Q: What does r2SCAN+U give for YVO3 (space group Pnma)?
A: The computed E_gap is 1.41 eV.
Measurements on YVO3 (Pnma) find a band gap of 1.5 eV (orthorhombic perovskite, G-type spin and C-type orbital order, single crystal, 10 K, reflectivity with Kramers-Kronig analysis).

Q: What does r2SCAN give for Al5CoMn (space group P4/mmm, tetragonal)?
A: The elongation of the Wulff shape is 1, the ECS flatness is 1.11, the proportion of the equilibrium particle surface occupied by the dominant facet type is 41 %, the weighted surface energy of the Wulff shape is 1.45 J m-2, the ΔEf (5 nm particle) is -0.109 eV atom⁻¹ and the sphericity Ψ of the equilibrium particle shape is 0.96.

Task: estimate the r2SCAN result for LiSbO3 (space group Pnna, orthorhombic).
Answer: mass density 5.42 g/cm3, ΔE vs. competing phases -51 meV/atom and atomization energy per atom 4.38 eV atom⁻¹

Q: What does r2SCAN give for Pd3Au2 (space group C2/m)?
A: The formation energy per atom is -0.08 eV atom⁻¹.

Task: estimate the HSE06 result for LiInS2 (space group Pna21).
Answer: computed E_gap 3.36 eV
In the lab, it shows a band gap of 3.57 eV (298 K).

Q: What does HSE06 give for Mg16B144PN15 (space group R3m, rhombohedral)?
A: The computed E_gap is 2.34 eV.

Task: estimate the r2SCAN result for Dy3U2Ru4 (space group C2/m).
Answer: bulk modulus K 106 GPa

Task: estimate the r2SCAN result for a neutral missing C atom in MAX-phase GaMo2C.
Answer: net moment change per monovacancy (ΔM_vac) 0.00 μ_B

Task: estimate the r2SCAN result for Ti2Sn3O10 (space group Cmm2).
Answer: self-trapped electron level depth 1.08 eV, energy gain on self-trapping of an excess electron 0.36 eV and electron self-trapping energy at a metal or metalloid site 0.36 eV

Q: What does HSE06 give for Rb2TeO3 (space group C2/m, monoclinic)?
A: The computed min. direct gap is 4.93 eV.

Task: estimate the r2SCAN result for Sr2MnO4 (space group I4/mmm).
Answer: elongation of the Wulff shape 1, ECS flatness 1.591, proportion of the equilibrium particle surface occupied by the dominant facet type 47 %, weighted surface energy of the Wulff shape 0.93 J m-2, ΔEf (5 nm particle) -2.666 eV atom⁻¹ and sphericity Ψ of the equilibrium particle shape 0.82

Task: estimate the r2SCAN result for a (111) slab of AgY2Se (space group Cmcm, orthorhombic).
Answer: specific surface energy 0.82 J m-2

Task: estimate the r2SCAN result for a (11-1) slab of OsMgO4 (space group P21/c, monoclinic).
Answer: E_vac − EF 5.70 eV

Q: What does r2SCAN+rVV10 give for InSbTe4 (space group C2/m, monoclinic)?
A: The lowest antisite pair formation energy is 0.09 eV.

Task: estimate the r2SCAN+rVV10 result for SnCdSb2 (space group I-42d, tetragonal).
Answer: volume 34.4 Å³ per atom

Q: What does HSE06 give for MnGeI4 (space group C2/m, monoclinic)?
A: The computed E_gap is 2.92 eV.

Q: What does r2SCAN+rVV10 give for Ag2CdSnSe4 (space group I-4)?
A: The net magnetic moment μ is 0.00 μB/atom.

Task: estimate the band alignment in G0W0 (on r2SCAN's bands) result for a (0001) slab of rhombohedral Sb2Te3 (space group R-3m, rhombohedral).
Answer: G₀W₀ ionisation potential (IP) 5.13 eV and electron affinity from one-shot GW 4.67 eV

Task: estimate the the study of a defect (r2SCAN, against HSE06's band edges) result for Tl replacing Si in zinc-blende GeSi (space group F-43m, cubic).
Answer: defect formation energy for a midgap Fermi level, minimized over the allowed atomic chemical potentials 1.55 eV

Q: What does G0W0@r2SCAN (with r2SCAN's spin-orbit coupling added) give for MgZnSnO4 (space group P4122)?
A: The computed lowest direct energy gap at the G0W0 level including spin–orbit interaction is 4.91 eV and the computed ΔEg (direct minus fundamental, SOC-corrected G0W0) is 0.18 eV.

Q: What does r2SCAN give for AuBi15Lu16O48 (space group R3, rhombohedral)?
A: The shear modulus μ is 26 GPa and the Young's modulus is 71 GPa.

Q: What does r2SCAN+rVV10 give for C14 Os2Y?
A: The volume is 17.7 Å³ per atom.

Q: What does HSE06 give for BaRbPO4 (space group Pnma, orthorhombic)?
A: The computed min. direct gap is 6.97 eV.

Q: What does r2SCAN give for LiSmS2 (space group I41/amd) (remark: 4f levels left out)?
A: The computed min. direct gap is 2.31 eV.

Task: estimate the HSE06, as a correction to r2SCAN+rVV10 result for a (121) slab of orthorhombic CrHoO3 (remark: about 0.3 eV less on a face of like energy; 4f levels left out).
Answer: IP (HSE06) 6.78 eV and E_vac − EC (HSE06) 2.34 eV

Task: estimate the HSE06, as a correction to r2SCAN+rVV10 result for a (110) slab of SrTe3O8 (space group P42/m, tetragonal).
Answer: IP (HSE06) 5.48 eV and depth of the HSE06 conduction band edge below the vacuum level at the most stable surface 1.55 eV

Task: estimate the a learned potential, harmonic, on a structure that the potential relaxed and DFT didn't result for Ti3Sr4O10 (space group I4/mmm, tetragonal).
Answer: wavenumber of the lowest-lying q = 0 optical phonon computed with an ML potential (negative for an unstable mode) -74 cm^-1, MLIP highest zone-center phonon frequency without the non-analytical correction 763 cm^-1, phonon ω_min over cell-doubling q (ML potential, < 0 if imaginary) -73 cm^-1, MLIP minimum phonon frequency ω_min (negative if imaginary, otherwise 0) -74 cm^-1 and maximum phonon frequency (machine-learning potential) 853 cm^-1

Q: What does BEEF-vdW against the same mixture relaxed again give for Au5Pd7 (space group C2/m, monoclinic) (compare: mixture)?
A: The reaction energy for formation from competing phases with the BEEF-vdW functional is 30 meV/atom.

Task: estimate the r2SCAN+rVV10 result for a (001) slab of SnMgO3 (space group Cmcm, orthorhombic) (remark: from the mean of two faces 1.0 eV apart; about 0.5 eV more on a face of like energy; the crystal distorts in a learned potential).
Answer: E_vac − E_CBM (semilocal DFT) 5.06 eV and E_vac − E_VBM (semilocal DFT) 7.90 eV

Q: What does r2SCAN give for Ru7Ba2O18 (space group P-1, triclinic)?
A: The mass density is 6.46 g/cm3, the ΔE vs. competing phases is -4 meV/atom and the atomization energy per atom is 5.19 eV atom⁻¹.

Task: estimate the r2SCAN+rVV10 result for AlSiS (space group R-3m, rhombohedral).
Answer: computed E_gap 1.09 eV

Task: estimate the r2SCAN result for orthorhombic W3Al2O12.
Answer: mass density 5.06 g/cm3, ΔE vs. competing phases 12 meV/atom and atomization energy per atom 6.43 eV atom⁻¹
In the lab, it shows a density of 5080 kg/m³, or 5.08 g/cm³.